DFT results

TiO2-II [Pbcn] | r2SCAN | calculated widest DOS gap near the Fermi level EF: 3.046 eV | calculated energy of the lowest unoccupied state relative to the highest occupied state: 3.046 eV; vs lab value: TiO2 (Pbcn): band gap 3.18 eV (powder, nanostructure, valence-loss EELS and UV-VIS diffuse reflectance)
U2S3OCl4 [R3m] | r2SCAN+D3(BJ) | volume: 25.9 Å3/atom
In2GaAl2N5 [I-4m2] | HSE06 | calculated widest DOS gap near the Fermi level EF: 2.068 eV | calculated energy of the lowest unoccupied state relative to the highest occupied state: 2.068 eV
BaRh2B2 [I4/mmm], (101) surface, 11.0 Å film | rMS-RPBEl (remark: doubtful: it includes the strain energy of another functional's geometry) | γ_surf: 1.41 J/m^2
AgNCO [R-3], neutral antisite carbon on the nitrogen sublattice, 24-atom host supercell | vdW-DF-cx | net magnetic moment of the simulation cell (spin only): 1 μB | largest local spin magnetic moment μ_spin: 0.391 μB
Ti2Zn5Sn [Pbam], cadmium-on-zinc substitution (site 3 of 3), on 1 of 20 sublattice sites | r2SCAN+SOC (remark: doubtful: it includes the strain energy of another functional's geometry) | energy of substitution: 0.50 eV
AuNi3In [C2/m] | LDA | enthalpy of formation: 0.04 eV per atom
KInSbH [R3m], (11-20)-oriented surface, 11.3 Å thin film | r2SCAN | ionization energy: 4.06 eV
Li2CrO2F [P-3m1] | PBEsol+DMFT (remark: not the ground state) | highest long-lived on-site d-electron moment in the paramagnetic (PM) phase: 2.887 μB | largest equal-time local magnetic moment of any d shell: 3.033 μB
RuRh2Pt6 [C2/m], (010)-oriented surface, 5.8 Å thin film | r2SCAN | electronic density of states near the Fermi level (within about 0.2 eV): 1.682 states/eV per atom
HfS [I41md], (110)-oriented surface, 17.9 Å thin film | r2SCAN | ionization energy: 2.88 eV
Ti3Pt2NiSi3 [P3m1], neutral platinum vacancy (site 2 of 2), 36-atom host supercell | HSE06 | calculated widest DOS gap near the Fermi level EF: 0.885 eV | calculated energy of the lowest unoccupied state relative to the highest occupied state: 0.885 eV
RhCo2Al3 [P4/mmm] | HSEsol | electronic density of states near the Fermi level (within about 0.2 eV): 0.254 states/eV per atom | electron spin polarization in an energy window around EF: 26.27 % | largest local spin magnetic moment μ_spin: 0.875 μB
Ag2Cu3 [I4/mmm], (001)-oriented surface, 8.7 Å thin film | vdW-DF-cx (remark: doubtful) | work function Φ: 4.32 eV
Ti2W [I4/mmm], (110)-oriented surface, 9.0 Å thin film | r2SCAN+SOC | calculated E_gap: 0.00 eV
NbV2C [Cmcm], (010)-oriented surface, 13.2 Å thin film | PBEsol | γ_surf: 3.11 J/m^2
MnFe3B4 [Pmm2], ruthenium-on-iron substitution (site 3 of 3), on 1 of 12 sublattice sites | PBEsol | electronic density of states near the Fermi level (within about 0.4 eV): 0.680 states/eV per atom | electron spin polarization in an energy window around EF: -35.07 % | net magnetic moment of the simulation cell (spin only): 20.43 μB | largest local spin magnetic moment μ_spin: 1.686 μB
Lu3ScIn2F14 [Imm2] | HSE06 (remark: doubtful: it includes the strain energy of another functional's geometry) | mixing enthalpy with respect to Cmmm Sc2InF7 and Cmmm Lu2InF7: 2.998 meV atom⁻¹
beta-RbSiH3 | r2SCAN | enthalpy of formation: -0.19 eV per atom
Hf2TiS4Se2 [P-3m1], bromine-on-selenium substitution, on 1 of 8 sublattice sites | r2SCAN+D3(BJ) | energy of substitution: -0.18 eV
Ti3SiO8 [Immm] | r2SCAN | enthalpy of formation: -3.20 eV per atom
LiBaGaP2 [C2/m], (100)-oriented surface, 16.2 Å thin film | r2SCAN | ionization energy: 3.29 eV
HfTiNbN3 [P3m1] | PBEsol | bulk modulus: 297 GPa
Ti2HgBr4 [C2/m], (010)-oriented surface, 5.2 Å thin film | r2SCAN | γ_surf: 0.22 J/m^2